DFT (PBEsol) predicts that MgCdZn2O4 [Amm2] (-1.6% uniaxial strain along [010]) has a theoretical smallest direct gap of 0.685 eV.
GW (G0W0@PBE) predicts that rubidium tantalum niobium oxide (Rb₂TaNbO₆) [P4/mmm, tetragonal] has a theoretical smallest direct gap of 2.906 eV.
DFT (PBE) predicts that an ultrathin sheet of SbNbC₂ (uniaxial strain of -2.4% in the sheet plane, transverse to the shortest primitive vector) has a theoretical smallest direct gap of 1.563 eV.
PBE0@PBE gives W3MoO12 [P4] (-1% biaxial strain in the (100) plane) a theoretical smallest direct gap of 3.032 eV.
r2SCAN0 predicts that ordered Ge₀.₂₅Si₀.₇₅ [P2/m, monoclinic] (-0.8% biaxial strain parallel to (100)) has a theoretical smallest direct gap of 1.968 eV.
GLLB-SC predicts that Mg2SSe [R3m] has a theoretical smallest direct gap of 5.207 eV.
DFT (PBEsol) predicts that ordered Mg₀.₅Zn₀.₅O [R3̄m, rhombohedral] (-1% strain applied along the [0001] axis) has a theoretical smallest direct gap of 2.239 eV. In experiments on Mg0.5Zn0.5O (alloy, P63mc), the band gap is 4.5 eV (film).
hybrid DFT (HSE06) gives ordered In₀.₅Ga₀.₅N [R3m, rhombohedral] a theoretical smallest direct gap of 1.089 eV. As measured, In0.5Ga0.5N (alloy, wurtzite, P63mc) has a band gap of 1.75 eV (film, 295 K, optical absorption).
GW (G0W0@PBE) gives tin tetrabromide [P4̄3m, cubic] a theoretical smallest direct gap of 4.098 eV.
HSE06@PBE gives hafnium zirconium oxide (Hf₂ZrO₆) [Immm, orthorhombic] (3 GPa) a theoretical smallest direct gap of 5.527 eV.
DFT (PBEsol) predicts that ordered Si₀.₅Ge₀.₅ [R3̄m, rhombohedral] (+1.5% biaxial strain parallel to (0001)) has a theoretical smallest direct gap of 0.213 eV.
DFT-LDA predicts that ZrCl4 [P2/c] (at 3 GPa) has a theoretical smallest direct gap of 3.125 eV.
revTPSS gives Li₂Bi₂SO₃ [Imm2, orthorhombic] a theoretical smallest direct gap of 1.877 eV.
revTPSS gives cadmium mercury zinc sulfide (CdHg₂Zn₂S₅) [Imm2, orthorhombic] a theoretical smallest direct gap of 0.704 eV.
LAK predicts that barium zirconium titanium oxide (Ba₃ZrTi₂O₉) [Cmmm, orthorhombic] (-1.5% strain applied along the [100] axis) has a theoretical smallest direct gap of 2.629 eV.
GW (G0W0@PBE) predicts that ε-iron monosilicide [P2₁3, cubic] (-1.5% strain applied along the [111] axis) (remark: doubtful: the step to a band edge, which was taken from another method's bands, may not hold here) has a theoretical smallest direct gap of 0.158 eV. Experiment gives unstrained FeSi (cubic FeSi (B20), P213) a smallest direct gap of 0.07 eV (single crystal, 7 K, spectroscopic ellipsometry).
DFT (PBEsol) predicts that Mg4Zn3O7 [R-3m] (R-3m order with 43% unlike pairs) has a theoretical smallest direct gap of 2.737 eV.
GFN1-xTB (tight binding) predicts that W₂Mo₂S₇Se [Pm, monoclinic] (-0.8% biaxial strain parallel to (001)) (remark: doubtful: it relaxed to a cell whose proportions differ from the given one's by over 8%) has a theoretical smallest direct gap of 1.573 eV.
r2SCAN+D4 predicts that lithium beryllium nitride (LiBeN) [P2₁/c, monoclinic] has a theoretical smallest direct gap of 3.470 eV.
PBE+D3(BJ) predicts that Mg₃SSeTe [P3m1, trigonal] has a theoretical smallest direct gap of 1.258 eV.
DFT (PBE) gives Pb2HfTiO6 [Amm2] a theoretical smallest direct gap of 2.265 eV.
HSE06@PBE gives ordered Sn₀.₅Ge₀.₅O [P4/nmm, tetragonal] (biaxially strained by +1.5% in the (001) plane, cell otherwise fixed) a theoretical smallest direct gap of 2.611 eV.
DFT (PBE) gives ZrSi2O6 [C222] (+3.6% biaxial strain in the (001) plane, other dimensions held) a theoretical smallest direct gap of 4.944 eV.
HSEsol predicts that lead zirconium hafnium oxide (Pb₃ZrHf₂O₉) [Cm, monoclinic] has a theoretical smallest direct gap of 4.040 eV.
PW91 predicts that ScBN₂ [R3m, rhombohedral] has a theoretical smallest direct gap of 2.626 eV.
HSE06@PBE gives In₂Al₂S₅O [C2, monoclinic] a theoretical smallest direct gap of 1.705 eV.
hybrid DFT (HSE06) predicts that ScGe₂SbS₅ [P3m1, trigonal] has a theoretical smallest direct gap of 1.092 eV.
hybrid DFT (HSE06) gives an ultrathin sheet of WSTe a theoretical smallest direct gap of 2.056 eV.
PBE0@PBE gives Ga₂PBr [R3m, rhombohedral] (at the lattice parameters of Ga₂PCl) a theoretical smallest direct gap of 2.410 eV.
r2SCAN+rVV10 predicts that InGaSeTe [P6̄m2, hexagonal] has a theoretical smallest direct gap of 0.277 eV.
HSE06@PBE predicts that gallium aluminum arsenide (Ga₅AlAs₆) [Cm, monoclinic] (+1% biaxial strain parallel to (001)) has a theoretical smallest direct gap of 1.174 eV.
DFT (PBEsol) predicts that Na₂MgSiO₄ [C222₁, orthorhombic] (at the lattice parameters of Na₂CdSiO₄) has a theoretical smallest direct gap of 3.169 eV.